First-principles data

A sheet of BP (space group P63/mmc) (2 layers) was studied in rev-vdW-DF2, where its ⟨dNN⟩ equals 1.853 Å, its z_max − z_min of the atomic positions equals 3.582 Å and its mean interlayer d-spacing equals 3.579 Å.
The (11-20) face of δ-tungsten mononitride (7.2 Å film) was studied in PBE, where its work function φ equals 4.48 eV. Experiment gives WN (phase not stated) a work function of 5 eV (capacitor top electrode material).
Within GFN1-xTB (tight binding), a neutral Si vacancy (site 7 of 7) in SnSi7C8 (space group Pm) (32-atom cell) is found to have a calculated largest eigenvalue gap in the neighborhood of the Fermi level of 1.382 eV and a calculated HOMO-LUMO gap of 0.388 eV.
Within PBE, the (110) face of Li2PtSb (space group F-43m) (9.0 Å film) is found to have a work function φ of 3.99 eV.
The (11-20) face of Si2CGe (space group R3m) (5.2 Å film) was studied in PBE, where its work function φ equals 4.80 eV.
Within SevenNet-0 (machine-learned potential), the (0001) face of hcp metallic silver (4.7 Å film) is found to have a surface formation energy of 0.77 J/m². Experimentally, Ag (Fm-3m) has a mean surface energy of 1.14 J/m².
Within PBEsol, Tl2TiF6 (space group P-3m1) is found to have a unit-cell parameter a of 5.872 Å, a lattice constant c of 4.778 Å, a density of 6.641 g cm⁻³, a ⟨dNN⟩ of 2.107 Å and a shortest interatomic distance of 1.881 Å. When Tl2TiF6 (P-3m1) is measured, a = 5.961, c = 4.856 Å (powder X-ray diffraction).
Within PET-OMat-S (machine-learned potential), Y4SeSTe4 (space group Imm2) is found to have a volume per atom of 35.2 Å3/atom.
The (100) face of germanium(IV) oxide (space group P4_32_12) (7.5 Å film) was studied in vdW-DF-cx, where its ionization potential equals 7.23 eV.
Within PBE, the (11-20) face of RuIrSi4 (space group R-3m) (6.0 Å film) is found to have a work function φ of 4.70 eV.
The (010) face of AgTlTe (space group Pnma) (9.9 Å film) was studied in HSE06@PBE, where its calculated energy gap equals 1.81 eV.
A two-dimensional crystal of BiSbSeTe2 (space group C2/m) (1 layer) was studied in PBE+D3(BJ), where its cleavage energy Ecl equals 0.44 J/m².